* orthorhombic La2CoBe3 (Pmm2): r2SCAN+rVV10 (remark: the magnetic order is undecided) maximum local moment m_max 0.82 Bohr magnetons, saturation magnetization 0.00 T, unsigned degree of spin polarisation at E_F 0.0 %, E(lowest non-FM order) − E(FM) -1.2 meV per magnetic atom
* tetragonal Th2Pd2In (P4/mbm): DFT (r2SCAN) heat of formation -0.84 eV/atom
* trigonal CdSb2O6 (P-31m): r2SCAN with independent particles and HSE06's gap, where absorption reaches 1 per μm (remark: by direct transitions alone, 0.34 eV above the indirect gap) threshold energy hν for an absorption coefficient of 1 per micron 3.88 eV
* tetragonal TbOsPO (P4/nmm): PBEsol, fully quasi-harmonic PBEsol orientation-averaged coefficient of linear thermal expansion α at 300 K in the full quasiharmonic approximation 7.3 ×10⁻⁶ K⁻¹
* KBF4 (I41/amd): r2SCAN, of the electrons alone, at long wavelengths birefringence magnitude 0.018, real part of the refractive index 1.326; vs experiment: KBF4 (Pnma): size of the birefringence = 0.001; KBF4 (avogadrite, Pnma): refractive index = 1.3 (at 589 nm)
* TeO2 (P21): r2SCAN+rVV10 (remark: without LO-TO splitting) highest optical phonon frequency at Γ 743 cm-1; vs experiment: TeO2 (alpha-TeO2 tetragonal, P41212): highest zone-centre phonon = 784 cm⁻¹ (single crystal, polarized Raman)
* rhombohedral CsGeAs3O6 (R3): DFT (r2SCAN) heat of formation -1.40 eV/atom
* monoclinic magnesium metagermanate (C2/m): DFT (r2SCAN) calculated density 4.44 g/cm^3, formation energy ΔE_cp relative to the most competing phases 8 meV atom⁻¹, E_coh 5.17 eV/atom; vs experiment: MgGeO3 (ilmenite, R-3): density = 4.97 g/cm³
* monoclinic Pb5O3(CO3)2 (P21/c): r2SCAN+rVV10 calculated density 7.13 g/cm^3, formation energy ΔE_cp relative to the most competing phases 31 meV atom⁻¹, E_coh 4.95 eV/atom
* orthorhombic LiCuHfS3 (Cmc21): DFT (r2SCAN) cell volume per atom 18.7 Å³/atom
* antiperovskite La3PbC: DFT (r2SCAN) r2SCAN logarithmically averaged phonon energy ħω_log 12.1 meV, clean-limit London penetration depth (r2SCAN) 88 nm, ξ_clean (r²SCAN) 87 nm, superconducting gap variation over the Fermi surface (r2SCAN) 92 %, λ_ep⟨(ħω)²⟩ with the r²SCAN functional 275 meV², depairing critical current density in the clean limit 15 MA/cm²
* orthorhombic Ti2Al3 (Fdd2): PBEsol with the coupling to phonons electronic specific heat coefficient γ 7.59 mJ/(mol K²)
* rhombohedral AgBiO2 (R-3m): DFT (r2SCAN) net magnetization 0.00 μB per atom
* NaCaAs (Pnma): r2SCAN+rVV10 (remark: without LO-TO splitting) highest optical phonon frequency at Γ 242 cm-1
* rhombohedral ordered GeTe0.75S0.25 (R3m): a calculation of effective masses (r2SCAN on HSE06's structure, without spin-orbit coupling) average effective mass of holes 0.283 m₀, conduction-band density of states effective mass 1.009 m₀, lightest principal electron mass 0.261 m₀, effective electron mass m_n* in the direction of largest mass 0.487 m₀, CB to CB+1 separation ΔE at the CBM k-point 0.29 eV, density of states effective mass of holes m_dh 0.332 m₀
* orthorhombic LiSn3 (Cmce): DFT (r2SCAN) calculated density 6.19 g/cm^3, formation energy ΔE_cp relative to the most competing phases 120 meV atom⁻¹, E_coh 2.85 eV/atom, total density of states (TDOS) at E_F 0.45 per eV per atom